Within DFT (PBEsol), TlBiS2 (R3m) is found to have a volume of 26.4 Å³ per atom. In the lab, TlBiS2 (R-3m) shows a volume of 26.59 Å³/atom (295 K, diffraction).
ZrIrCoAl (F-43m) (-1.2% biaxial strain in the (001) plane) was studied in DFT (r2SCAN), where its volume equals 14.9 Å³ per atom.
Within DFT (PBEsol), MnB (Cmcm) is found to have a volume of 8.1 Å³ per atom. Experiment gives MnB (Pnma) a volume of 8.59 Å³/atom (300 K, diffraction).
tetragonal Al3NiPtCo (P4mm) was studied in DFT (r2SCAN), where its volume equals 12.5 Å³ per atom.
trigonal NbHf2Te6 (P-31m) was studied in vdW-DF3-opt2, where its volume equals 28.5 Å³ per atom.
orthorhombic B3AlP3As (Amm2) (at 3 GPa) was studied in DFT (r2SCAN), where its volume equals 14.1 Å³ per atom.
Within DFT (PBEsol), orthorhombic VTa5 (Cmmm) is found to have a volume of 16.9 Å³ per atom.
Within DFT (r2SCAN), Cu3AsS4 (P-43m) (+1% biaxial strain in the (111) plane) is found to have a volume of 18.4 Å³ per atom. In experiments on unstrained Cu3AsS4 (Pmn21), the volume is 18.27 Å³/atom (diffraction).
Within hybrid DFT (HSE06), tetragonal AlInSc2 (P4/mmm) is found to have a volume of 20.9 Å³ per atom.
Within PET-OMat-S (machine-learned potential), PtTe5 (P2/m) is found to have a volume of 30.2 Å³ per atom.
tetragonal CdSiN2 (I-42d) was studied in DFT (PBEsol), where its volume equals 11.7 Å³ per atom.
Within DFT (PBEsol), tetragonal LiNaSe (P4/nmm) is found to have a volume of 19.7 Å³ per atom.
trigonal Nb2Ta2CN (P3m1) (+2% equibiaxial strain in (0001)) was studied in optB86b-vdW, where its volume equals 14.1 Å³ per atom.
Within r2SCAN+D3(BJ)-ATM, CuAu-ordered copper aluminium diselenide is found to have a volume of 21.4 Å³ per atom. When CuAlSe2 (I-42d) is measured, the volume is 21.54 Å³/atom (diffraction).
rhombohedral AgPd3 (R-3m) was studied in DFT (r2SCAN), where its volume equals 15.4 Å³ per atom.
Within PET-OMat-S (machine-learned potential), HfPdCuSi2 (I-4m2) is found to have a volume of 15.0 Å³ per atom.
Within DFT (PBEsol), orthorhombic CdInScSe3 (Cmcm) is found to have a volume of 24.6 Å³ per atom.
trigonal GeSi3 (P3m1) (-1.2% equibiaxial strain in (0001)) was studied in Tersoff (force field), where its volume equals 20.3 Å³ per atom.
Within BEEF-vdW, tetragonal silver tetrachlorogallate (I-4) (remark: doubtful: it relaxed to a cell whose proportions differ from the given one's by over 8%) is found to have a volume of 31.1 Å³ per atom.
CuInGeTe3Se (P1) was studied in DFT (r2SCAN), where its volume equals 29.8 Å³ per atom.
orthorhombic AgSr2 (Pnnm) was studied in AM05, where its volume equals 40.8 Å³ per atom.
monoclinic SnCdAg2SeS3 (Pm) was studied in HISS (remark: doubtful: this method may have relaxed the cell to another structure than the given one), where its volume equals 26.2 Å³ per atom.
Y2Se2Te (P-3m1) was studied in MACE-MPA-0 (machine-learned potential), where its volume equals 29.3 Å³ per atom.
Within TPSS, B20 PtAl (P213) is found to have a volume of 14.6 Å³ per atom.